orthorhombic SeO2 (P2_12_12_1) by HSE06 hybrid DFT => theoretical E_g^dir 4.53 eV
trigonal potassium indium molybdenum oxide KInMo2O8 (P-3m1) by HSE06 hybrid DFT => theoretical E_g^dir 5.68 eV
orthorhombic KSb3O4Br2 (Amm2) by HSE06 hybrid DFT => theoretical E_g^dir 3.14 eV
tetragonal intermetallic K2NaBa2Bi3 (I-42m) by HSE06 hybrid DFT => theoretical E_g^dir 0.06 eV
rhombohedral Au3AsSe3 (R3c) by HSE06 hybrid DFT => theoretical E_g^dir 1.87 eV, theoretical electronic band gap E_g with SOC included 1.52 eV
trigonal GaSrSiH (P3m1) by HSE06 hybrid DFT => theoretical E_g^dir 1.72 eV
K2Zn2AlAs3 (P63mc) by HSE06 hybrid DFT => theoretical E_g^dir 1.14 eV
PtSnS (Pca21) by HSE06 hybrid DFT => theoretical E_g^dir 1.22 eV
KNaBe2F6 (C2/c) by HSE06 hybrid DFT => theoretical E_g^dir 9.79 eV
NaZnScTe3 (Cmcm) by HSE06 hybrid DFT => theoretical E_g^dir 1.69 eV
ZnSnSb2 (I-42d) by HSE06 hybrid DFT => theoretical E_g^dir 0.49 eV, crystallographic density D_x 5.61 g/cm³, signed distance to the hull of all other phases (positive above) -40 meV atom⁻¹; vs measured: band gap = 0.4 eV, density = 5.752 g/cm³ (chalcopyrite, X-ray)
monoclinic TaBiBa2O6 by HSE06 hybrid DFT => theoretical E_g^dir 3.59 eV, crystallographic density D_x 8.05 g/cm³, signed distance to the hull of all other phases (positive above) 24 meV atom⁻¹; vs measured: TaBiBa2O6 (R-3): band gap = 3.2 eV (film, 40 nm, optical absorption)
cubic lithium aluminum carbide LiAlC (F-43m) by HSE06 hybrid DFT => theoretical E_g^dir 4.40 eV
orthorhombic Ge2SiC3 (Cmc2_1) by HSE06 hybrid DFT => theoretical E_g^dir 3.30 eV
tetragonal lithium barium phosphide LiBaP (P4/nmm) by HSE06 hybrid DFT => theoretical E_g^dir 0.80 eV
Na2PdF4 (P21/c) by HSE06 hybrid DFT => theoretical E_g^dir 3.55 eV
ScI3 (P63/mmc) by HSE06 hybrid DFT => theoretical E_g^dir 2.32 eV
orthorhombic gallium sulfide Ga2S3 (Cmc2_1) by HSE06 hybrid DFT => theoretical E_g^dir 1.80 eV; vs measured: Ga2S3 (Cc): band gap = 2.8 eV
monoclinic RbTl3Te2O6 (P2_1) by r2SCAN+rVV10 => theoretical E_g^dir 2.70 eV
rhombohedral lithium protactinium nitride LiPaN2 (R-3m) by HSE06 hybrid DFT => theoretical E_g^dir 3.02 eV
orthorhombic RaGe2Br6 (Cmmm) by HSE06 hybrid DFT => theoretical E_g^dir 0.92 eV
infinite-layer FeSrO2 (P4/mmm) by HSE06 hybrid DFT => theoretical E_g^dir 2.09 eV
tetragonal ThLaN2I (I4mm) by HSE06 hybrid DFT => theoretical E_g^dir 2.81 eV
tetragonal beryllium palladium oxide Be4PdO5 (P4_2/mmc) by HSE06 hybrid DFT => theoretical E_g^dir 2.21 eV
orthorhombic TaRbB2O6 (Pmn2_1) by HSE06 hybrid DFT => theoretical E_g^dir 5.46 eV, theoretical electronic band gap E_g with SOC included 5.12 eV
hexagonal tin sulfide SnS2 (P6_3/mmc) by HSE06 hybrid DFT => theoretical E_g^dir 2.53 eV; vs measured: SnS2 (CdI2 type, P-3m1): smallest direct gap = 2.88 eV (single crystal, forbidden direct transitions, optical absorption)
K3Na3H2Te2 (R-3m) by HSE06 hybrid DFT => theoretical E_g^dir 3.57 eV
tetragonal cesium tin chloride CsSn2Cl5 (I4/mcm) by HSE06 hybrid DFT => theoretical E_g^dir 3.93 eV
orthorhombic Pb3CN2S2 (Cmc2_1) by HSE06 hybrid DFT => theoretical E_g^dir 2.17 eV
NiAs-type BaO by HSE06 hybrid DFT => theoretical E_g^dir 3.84 eV; vs measured: BaO (NaCl type, Fm-3m): smallest direct gap = 3.98 eV (single crystal, 2 K, direct gap at X point)
rock-salt MgS (Fm-3m) by HSE06 hybrid DFT => theoretical E_g^dir 4.83 eV
tetragonal Al2GeI2 (I-4m2) by HSE06 hybrid DFT => theoretical E_g^dir 2.19 eV